Calculated properties

According to EAM (force field), hcp elemental iron has an isotropic shear modulus μ (Hill approximation) of 43.84 GPa, a Hill Young's modulus EH of 118.2 GPa and a total energy with respect to the body-centered cubic phase of 59.23 meV atom⁻¹. In the lab, Fe (bcc) shows a Young's modulus of 205 GPa (polycrystal, random grain orientation). In the lab, Fe (bcc, Im-3m) shows a shear modulus of 81.6 GPa.
At the Tersoff (force field) level, wurtzite SiGe (space group P63mc) shows an isotropic shear modulus μ (Hill approximation) of 56.95 GPa, a Hill Young's modulus EH of 140.0 GPa, a relative energy vs. the Pmma polymorph of 1.65 meV atom⁻¹, a Poisson's ratio from the Hill-averaged bulk and shear moduli of 0.230, an empirically estimated Vickers hardness of 8.599 GPa and a longitudinal sound velocity vl (polycrystalline) of 6.424 km/s.
At the SevenNet-0 (machine-learned potential) level, Sc2InBN4 (space group P4/mmm) shows an isotropic shear modulus μ (Hill approximation) of 77.77 GPa, a Hill Young's modulus EH of 195.1 GPa, a C11 of 236.2 GPa, a C12 of 48.20 GPa, a C13 of 83.26 GPa and a C33 of 308.8 GPa.
At the SevenNet-0 (machine-learned potential) level, monoclinic MoTi3Hf2N6 (space group Cm) shows an isotropic shear modulus μ (Hill approximation) of 86.56 GPa, a Hill Young's modulus EH of 233.6 GPa, a Poisson's ratio from the Hill-averaged bulk and shear moduli of 0.349, a longitudinal sound velocity vl (polycrystalline) of 6.438 km/s, a transverse elastic wave velocity in the polycrystal of 3.096 km/s and a ΘD (elastic) of 474.3 K.
According to DFT-PBE, half-Heusler PdScSb (space group F-43m) has an isotropic shear modulus μ (Hill approximation) of 45.67 GPa, a Hill Young's modulus EH of 118.9 GPa, a C11 of 145.6 GPa, a C12 of 76.74 GPa and a C44 of 55.20 GPa.
At the PET-OMat-S (machine-learned potential) level, hexagonal Sr2RbAsBr2 (space group P-6m2) shows an isotropic shear modulus μ (Hill approximation) of 11.62 GPa, a Hill Young's modulus EH of 29.64 GPa, a C11 of 37.28 GPa, a C12 of 19.35 GPa, a C13 of 8.71 GPa and a C33 of 49.68 GPa.
According to PET-MAD-S 1.6 (machine-learned potential), tetragonal RbCsSCl6 (space group P4/nmm) has an isotropic shear modulus μ (Hill approximation) of 8.85 GPa, a Hill Young's modulus EH of 21.67 GPa, a maximum zone-centre vibrational frequency of the computational cell of 363.5 1/cm, a total energy with respect to the F-43m-ordered phase of -2.669 meV atom⁻¹, a Poisson's ratio from the Hill-averaged bulk and shear moduli of 0.224 and a longitudinal sound velocity vl (polycrystalline) of 2.899 km/s.
At the MACE-MPA-0 (machine-learned potential) level, cubic cesium hexachlororhenate(IV) (Cs2ReCl6) (space group Fm-3m) shows an isotropic shear modulus μ (Hill approximation) of 5.24 GPa, a Hill Young's modulus EH of 13.17 GPa, a C11 of 18.37 GPa, a C12 of 4.35 GPa, a C44 of 4.30 GPa and a Poisson's ratio from the Hill-averaged bulk and shear moduli of 0.257.
At the MACE-MPA-0 (machine-learned potential) level, Mg5S4Se (space group R3m) shows an isotropic shear modulus μ (Hill approximation) of 18.53 GPa, a Hill Young's modulus EH of 49.92 GPa, a C11 of 85.24 GPa, a C12 of 41.75 GPa, a C13 of 36.23 GPa and a C33 of 90.66 GPa.
At the SevenNet-l3i5 (machine-learned potential) level, 3C-carborundum shows an isotropic shear modulus μ (Hill approximation) of 124.8 GPa, a Hill Young's modulus EH of 309.1 GPa, a relative energy vs. the R3m polymorph of -1.25 meV atom⁻¹, a Poisson's ratio from the Hill-averaged bulk and shear moduli of 0.238, an empirically estimated Vickers hardness of 18.85 GPa and a longitudinal sound velocity vl (polycrystalline) of 10.70 km/s. In experiments on it, the shear modulus is 192 GPa (zinc blende (3C, beta), quoted earlier experiment), the Young's modulus is 440 GPa (3C), the Poisson's ratio is 0.19 (β), the Vickers hardness is 2500 kgf/mm² (β, pressureless-sintered dense commercial ceramic) and the longitudinal speed of sound is 11.2 km/s (cubic).
According to SevenNet-l3i5 (machine-learned potential), orthorhombic BiFeBr (space group Pmn2_1) has an isotropic shear modulus μ (Hill approximation) of 26.15 GPa and a Hill Young's modulus EH of 68.55 GPa.
According to SevenNet-0 (machine-learned potential), rhombohedral TaBiPb2O6 (space group R-3) has an isotropic shear modulus μ (Hill approximation) of 37.59 GPa, a Hill Young's modulus EH of 101.3 GPa, a C11 of 171.2 GPa, a C12 of 108.9 GPa, a C13 of 76.43 GPa and a C33 of 146.2 GPa.
At the DFT-PBEsol level, trigonal Zn6S4SeTe (space group P3m1) shows an isotropic shear modulus μ (Hill approximation) of 30.87 GPa, a Hill Young's modulus EH of 80.63 GPa, a C11 of 113.5 GPa, a C12 of 51.05 GPa and a C13 of 40.65 GPa.
At the DFT-PBE level, tetragonal SrBaOTe (space group P4/mmm) shows an isotropic shear modulus μ (Hill approximation) of 24.71 GPa, a Hill Young's modulus EH of 61.06 GPa, a C11 of 81.09 GPa, a C12 of 31.14 GPa and a C13 of 13.52 GPa.
At the DFT-PBEsol level, hexagonal AlGaIn2O6 (space group P-6m2) shows an isotropic shear modulus μ (Hill approximation) of 83.30 GPa, a Hill Young's modulus EH of 218.3 GPa, a C11 of 289.4 GPa, a C12 of 152.5 GPa and a C13 of 136.0 GPa.
According to MACE-MPA-0 (machine-learned potential), cubic cadmium(II) telluride (CdTe) (space group Fm-3m) (with the lattice vectors of MnTe) has an isotropic shear modulus μ (Hill approximation) of 27.96 GPa, a Hill Young's modulus EH of 77.08 GPa, a C11 of 200.7 GPa, a C12 of 58.27 GPa, a C44 of 13.16 GPa and a Poisson's ratio from the Hill-averaged bulk and shear moduli of 0.379. In the lab, unstrained CdTe (F-43m) shows a shear modulus of 14.2 GPa and a Young's modulus of 38 GPa (polycrystal, 298 K). In the lab, unstrained CdTe (zincblende, F-43m) shows a Poisson's ratio of 0.41.
According to PET-OMAD-S (machine-learned potential), orthorhombic Ga4PSb3 (space group Pmm2) (with the lattice vectors of In4PSb3) has an isotropic shear modulus μ (Hill approximation) of 22.60 GPa, a Hill Young's modulus EH of 48.47 GPa, a Poisson's ratio from the Hill-averaged bulk and shear moduli of 0.072, a longitudinal sound velocity vl (polycrystalline) of 3.346 km/s, a transverse elastic wave velocity in the polycrystal of 2.272 km/s and a ΘD (elastic) of 232.3 K.
At the PET-OMat-S (machine-learned potential) level, PtCu4 (space group R-3m) shows an isotropic shear modulus μ (Hill approximation) of 61.50 GPa, a Hill Young's modulus EH of 163.6 GPa, a C11 of 270.7 GPa, a C12 of 114.5 GPa, a C13 of 105.3 GPa and a C33 of 252.9 GPa.
At the MACE-MPA-0 (machine-learned potential) level, cubic trititanium aluminide (Ti3Al) (space group Fm-3m) shows an isotropic shear modulus μ (Hill approximation) of 35.09 GPa, a Hill Young's modulus EH of 95.94 GPa, a C11 of 134.8 GPa, a C12 of 113.2 GPa, a C44 of 73.04 GPa and a Poisson's ratio from the Hill-averaged bulk and shear moduli of 0.367. As measured, Ti3Al (P63/mmc) has a shear modulus of 59 GPa and a Poisson's ratio of 0.31 (polycrystal, 298 K). As measured, Ti3Al (α2, P63/mmc) has a Young's modulus of 145 GPa.
At the PET-MAD-S 1.6 (machine-learned potential) level, orthorhombic Cd5SSe4 (space group Immm) shows an isotropic shear modulus μ (Hill approximation) of 31.56 GPa, a Hill Young's modulus EH of 81.88 GPa, a Poisson's ratio from the Hill-averaged bulk and shear moduli of 0.297, a longitudinal sound velocity vl (polycrystalline) of 4.025 km/s, a transverse elastic wave velocity in the polycrystal of 2.161 km/s and a ΘD (elastic) of 255.0 K.
According to PET-OMAD-S (machine-learned potential), tetragonal Zn2Sn2Se3Te (space group P4/mmm) has an isotropic shear modulus μ (Hill approximation) of 25.83 GPa, a Hill Young's modulus EH of 67.74 GPa, a C11 of 122.0 GPa, a C12 of 34.15 GPa, a C13 of 30.76 GPa and a C33 of 104.8 GPa.
At the CHGNet 0.3.0 (machine-learned potential) level, hexagonal diamond (carbon) shows an isotropic shear modulus μ (Hill approximation) of 203.1 GPa, a Hill Young's modulus EH of 508.3 GPa, a C11 of 639.6 GPa, a C12 of 233.1 GPa, a C13 of 134.9 GPa and a C33 of 786.7 GPa. Measurements on C (diamond, Fd-3m) find a shear modulus of 532.6 GPa (single crystal, GHz-ultrasonic interferometry) and a Young's modulus of 1200 GPa (298 K).
At the rev-vdW-DF2 level, trigonal SnHfS4 (space group P-3m1) (with the lattice vectors of HfSnSe4) shows an isotropic shear modulus μ (Hill approximation) of 12.99 GPa, a Hill Young's modulus EH of 28.69 GPa, a C11 of 91.13 GPa, a C12 of 12.33 GPa and a C13 of -1.98 GPa.
At the MACE-MPA-0 (machine-learned potential) level, monoclinic HfY2SiO7 (space group Cm) shows an isotropic shear modulus μ (Hill approximation) of 36.29 GPa, a Hill Young's modulus EH of 97.71 GPa, a Poisson's ratio from the Hill-averaged bulk and shear moduli of 0.346, a longitudinal sound velocity vl (polycrystalline) of 5.542 km/s, a transverse elastic wave velocity in the polycrystal of 2.688 km/s and a ΘD (elastic) of 365.3 K.